When MgSc2S4 thiospinel (initial symmetry I-42d) is calculated with DFT-HSE06, the calculated smallest direct gap is 2.622 eV. When it is measured, the band gap is 3.0 eV (powder, 300 K, optical). We ran PET-OMat-S (machine-learned potential) on InBNAs (R3m) (remark: without LO-TO splitting) and found that its highest zone-center phonon frequency is 921 cm⁻¹. When In4PBi3 (Amm2) (uniaxially strained by +1% along [010]) is calculated with DFT (LDA) (remark: doubtful), the lattice constant a is 4.341 Å, the lattice constant b is 10.98 Å and the longest distance from P to its first shell of neighbours is 2.943 Å. We ran DFT-PBE on TaNb2CO2 (Cm) (uniaxially strained by +1.5% along [010]) and found that its longest distance from C to its first shell of neighbours is 2.290 Å and its mean transverse strain is -0.372 %. When PdNiSi2 (P2_1/m) ((001) biaxial strain, ε_∥ = +4.5%, ε_⊥ = 0) is calculated with PET-OMat-S (machine-learned potential), the energy relative to the unstrained cell is 51.89 meV/atom and the mean in-plane stress, positive in tension is 12.21 GPa. We ran SevenNet-l3i5 (machine-learned potential) on RhCo4Al7 (Pmmm) and found that its volume is 15.0 Å³ per atom. We ran DFT-PBE on ordered Cd0.5Zn0.5S (P3m1) and found that its volume is 23.1 Å³ per atom. We ran DFT-PBEsol on ordered AlIn0.5Ga0.5O3 (R3) (uniaxially strained by +0.8% along [11-20]) and found that its mean electron effective mass is 0.30 electron masses. We ran DFT-PBEsol on MgAg2GeTe4 (I-4) (biaxial ε_∥ = -1.6%, (001) plane) and found that its volume is 30.6 Å³ per atom. We ran PET-OMat-S (machine-learned potential) on SrNaIn2 (Fm-3m) (uniaxially strained by -0.8% along [110]) and found that its volume is 30.2 Å³ per atom. We ran DFT-PBE on NiAs-type MoN (P6_3/mmc) (biaxial ε_∥ = +1.5%, (0001) plane) and found that its strain normal to the (0001) plane is -0.829 %. When Na2CoSe2O8 (C2/c) is calculated with PBE+U, the lattice constant a is 10.41 Å, the lattice constant b is 8.544 Å, the lattice constant c is 9.535 Å and the β of the conventional cell is 119.7 °. We ran MACE-MPA-0 (machine-learned potential) on YLu3Ni4Sb4 (P-43m) (under 6 GPa pressure) and found that its lowest optical phonon at the zone centre (negative if imaginary) is 85.98 cm⁻¹. We ran DFT (LDA) on a nanosheet of ordered Hf0.5Zr0.5S2 (+2% in-plane biaxial strain) and found that its ionization potential is 6.66 eV. We ran DFT (LDA) on HfVN2 (P-6m2) (remark: doubtful: it includes the strain energy of another functional's geometry) and found that its formation energy is -1.55 eV per atom. When FeMn (Pm-3m) is calculated with WC, the density of states within about 0.2 eV of the Fermi level is 1.235 states/eV per atom, the mean Fermi velocity is 2.936 10⁵ m/s, the spin polarisation near the Fermi level is 49.29 % and the largest spin moment on one atom is 1.813 μB. When Ba2BiTaO6 (R-3) is calculated with DFT-PBE, the calculated band gap is 2.57 eV. As measured, Ba2BiTaO6 (R-3) has a band gap of 3.2 eV (film, 40 nm, optical absorption). When Mn4N (Pm-3m) is calculated with DFT-PBE (remark: doubtful), the density of states within about 0.2 eV of the Fermi level is 0.929 states/eV per atom, the spin polarisation near the Fermi level is 56.52 % and the largest spin moment on one atom is 3.666 μB. In the lab, it shows an ordered moment of 3.9 μB (for Mn, corner Mn site). When WRuIr2O8 (Cmmm) (biaxial ε_∥ = -2%, (100) plane) is calculated with MACE-MPA-0 (machine-learned potential), the volume is 11.0 Å³ per atom. We ran DFT-PBE on RbBr2I (P4/mmm) and found that its formation energy is -0.92 eV per atom. We ran revPBE+D3(BJ) on CuPt-ordered In0.5Ga0.5P (R3m) and found that its calculated band gap is 0.89 eV. Measurements on In0.5Ga0.5P (R3m) find a band gap of 1.8 eV (CuPt-ordered, 298 K, spontaneously ordered sample, approximate value). When ordered AlSe0.75S0.25 (P3m1) is calculated with GW (G0W0@PBE), the calculated smallest direct gap is 3.332 eV. When ordered Hf0.25Ti0.75O2 (Cm) ((100) biaxial strain, ε_∥ = +2%, ε_⊥ = 0) is calculated with DFT-PBEsol, the mean distance to the nearest neighbour is 1.874 Å, the shortest distance from Ti to its first shell of neighbours is 1.749 Å and the longest distance from Ti to its first shell of neighbours is 2.293 Å. When SrTaZn4Sb4 (P2/m) is calculated with MACE-MPA-0 (machine-learned potential) (remark: without LO-TO splitting), the highest zone-center phonon frequency is 165 cm⁻¹. When VSn2S3Se3 (P3m1) (uniaxially strained by -2.4% along [1-100]) is calculated with PBE+D3(BJ), the density of states within about 0.2 eV of the Fermi level is 0.221 states/eV per atom, the spin polarisation near the Fermi level is 72.47 %, the largest spin moment on one atom is 1.218 μB, the energy relative to the unstrained cell is 4.070 meV/atom and the uniaxial stress, positive in tension is -2.493 GPa. When Ti2Ni (I4/mcm) is calculated with PET-OMat-S (machine-learned potential), the volume is 14.8 Å³ per atom. Measurements on Ti2Ni (Fd-3m) find a volume of 14.94 Å³/atom (diffraction). When Ru3RhAl4 (Im-3m) is calculated with vdW-DF-cx (remark: doubtful), the density of states within about 0.4 eV of the Fermi level is 0.640 states/eV per atom. When ordered Na2S0.5Se0.5 (P4/mmm) (biaxial ε_∥ = -2%, (001) plane) is calculated with DFT (LDA) (remark: doubtful), the hole mass (harmonic mean over directions) is 0.746 m_e. We ran DFT-PBEsol on CoNi3Si8 (Cmmm) (uniaxially strained by +1.6% along [010]) and found that its volume is 12.8 Å³ per atom. We ran LDA (VWN) on Sn3S5Se (P3m1) and found that its hole mass (harmonic mean over directions) is 0.540 m_e. We ran GW (G0W0@PBE) on ordered ZnSe0.5S0.5 (P-4m2) (biaxial ε_∥ = -1%, (001) plane) and found that its calculated smallest direct gap is 2.687 eV. When ScIn2BN4 (P3m1) is calculated with GW (G0W0@PBEsol), the calculated smallest direct gap is 1.270 eV.